Simulation summary

Calculations on the (010) surface of In2GaAlN4 (Cm) (8.4 Å thick film) with PBE+D4 yield a theoretical band gap of 0.8 eV.

With GGA-PBE, we obtain for a substitutional Cl impurity at the S site in CdZnSSe (Pmm2) (1 in every 8 substituted) (remark: doubtful) a substitution energy of 0.6 eV.

Calculations on the (11-20) surface of VTiCN (R3m) (4.4 Å thick film) with GGA-PBEsol yield a surface energy of 3.2 J/m2.

With GGA-PBE, we obtain for the (100) surface of PdNiGe (P4/nmm) (5.5 Å thick film) a density of states within about 0.2 eV of the Fermi level of 0.509 states/eV per atom.

Calculations on the (110) surface of AlSb (F-43m) (17.6 Å thick film) with DFT-LDA (remark: doubtful: it includes the strain energy of another functional's geometry) yield a surface energy of 0.7 J/m2.

With GGA-PBE, we obtain for the (110) surface of Pb2SSe (P4mm) (9.2 Å thick film) a surface energy of 0.2 J/m2.

With r²SCAN, we obtain for Pb substituting for Al in Ga3AlP2As2 (P1) (1 in 4) a lattice constant a of 3.976 Å, a lattice constant b of 6.880 Å, a lattice constant c of 6.864 Å, a mean distance from the doped site to its 4 nearest neighbours of 2.704 Å and a change in volume per atom of 2.828 %.

With DFT-LDA, we obtain for the neutral Mg vacancy in B2 MgLu (32-site supercell, μ_Mg at the Mg-rich limit) a formation energy of 1.6 eV.

Calculations on a substitutional Ge impurity at the Si site in Li15Si4 (I-43d) (1 in every 8 substituted) with GGA-PBEsol (remark: doubtful) yield a density of states within about 0.4 eV of the Fermi level of 0.247 states/eV per atom.

With GGA-PBEsol, we obtain for In2GaP3 (P3m1) a lattice constant a of 4.053 Å and a lattice constant c of 9.958 Å.

With GGA-PBE, we obtain for Fe8SnGeSi6 (R3) a volume of 12 Å³/atom.

Calculations on the (001) surface of α-Sr2VO4 (6.3 Å thick film) with AM05 yield a density of states within about 0.2 eV of the Fermi level of 0.393 states/eV per atom, a spin polarisation near the Fermi level of 85.00 % and a largest spin moment on one atom of 0.641 μB.

Calculations on an isolated sheet of C (Fmmm) (number of layers: 2) with HSE yield a work function of 4.3 eV. When C (graphene, P63/mmc) is measured, the work function is 4.34 eV (monolayer, film).

With GLLB-SC, we obtain for an isolated sheet of WMoS4 (Pm) (1 monolayer) a theoretical band gap of 2.4 eV. In experiments on WMoS4 (alloy, P63/mmc), the optical gap is 1.87 eV (1 layer, reflectance contrast at room temperature).

With GGA-PBE, we obtain for BaAg2SnSe4 (I222) a lattice constant a of 7.146 Å, a lattice constant b of 7.712 Å, a lattice constant c of 8.571 Å, a density of 5.538 g/cm³, a mean distance to the nearest neighbour of 2.681 Å and a shortest distance between two atoms of 2.565 Å. When it is measured, a = 7.116, b = 7.499, c = 8.337 Å (on the paper's own axes) and the density is 5.88 g/cm³ (orthorhombic, calculated from X-ray cell).

Calculations on YInAlGaO6 (R3) with GGA-PBEsol yield a theoretical widest gap near the Fermi level of 2.809 eV and a theoretical gap between filled and empty levels of 2.809 eV.

Calculations on the (11-20) surface of CsCrS2 (R-3m) (7.3 Å thick film) with GGA-PBEsol yield a surface energy of 0.4 J/m2.

Calculations on the (010) surface of Sc3AlN4 (C2/m) (6.2 Å thick film) with r2SCAN+D3(BJ) yield an ionization energy of 3.6 eV.

Calculations on the (001) surface of Ni3Al4 (C2/m) (9.1 Å thick film) with DFT-LDA yield a surface energy of 1.8 J/m2.

With GGA-PBE, we obtain for InSn4 (Ccce) a theoretical band gap of 0.0 eV.

With DFT-LDA, we obtain for neutral antisite Ag on the Se sublattice (next to 3 Cr and 1 In) in AgInCr4Se8 (F-43m) (28-atom simulation cell) a density of states within about 0.4 eV of the Fermi level of 0.197 states/eV per atom, a spin polarisation near the Fermi level of 52.85 %, a net spin moment of the cell of 24.12 μB and a largest spin moment on one atom of 3.311 μB.

Calculations on the (010) surface of In4O3Te3 (Cm) (6.3 Å thick film) with GGA-PBEsol yield an ionization energy of 5.5 eV.

Calculations on the (010) surface of In3Ga2P3As2 (Imm2) (4.0 Å film) with r²SCAN (remark: doubtful: it includes the strain energy of another functional's geometry) yield a surface energy of 0.6 J/m2.

Calculations on the (001) surface of AgAsO2 (C2) (6.3 Å thick film) with GGA-PBEsol yield an electron affinity of 2.9 eV.

Calculations on the (010) surface of YSc2In2N5 (Immm) (7.0 Å film) with GGA-PBEsol yield a mean distance to the nearest neighbour of 2.270 Å, a distance between the film's outermost nuclei of 4.673 Å and a shortest distance between two atoms of 2.228 Å.

Calculations on rucklidgeite (PbBi2Te4) (R-3m) with DFT-LDA yield a theoretical band gap of 0.3 eV. Measurements on it find a band gap of 0.23 eV (an indirect gap, at 17 K, by angle-resolved photoemission, on a single crystal).

With TPSS, we obtain for InAl2Ga3N6 (Pm) an energy of mixing from InGa5N6 and InAl5N6 in the Pm structure of -4.019 meV/atom.

With PBE0, we obtain for the (100) surface of Y2ScInN4 (I4/mmm) (4.8 Å thick film) an electron affinity of 2.1 eV.

With r²SCAN, we obtain for the (001) surface of cubic CoGe (4.6 Å thick film) a mean distance to the nearest neighbour of 2.323 Å, a distance between the film's outermost nuclei of 2.999 Å and a shortest distance between two atoms of 2.294 Å.

With SevenNet-l3i5 (machine-learned potential), we obtain for Ge4SSeTe2 (Pmm2) a formation energy of -0.1 eV/atom.

With DFT-LDA, we obtain for an isolated sheet of Sb2Te3 (R-3m) (1 monolayer) a cleavage energy of 0.4 J/m2.

Calculations on a substitutional Se impurity at the N site (next to 2 Hf and 4 Ti) in HfTiN2 (P4/mmm) (1 in every 16 substituted) with SevenNet-0 (machine-learned potential) yield a substitution energy of 3.8 eV.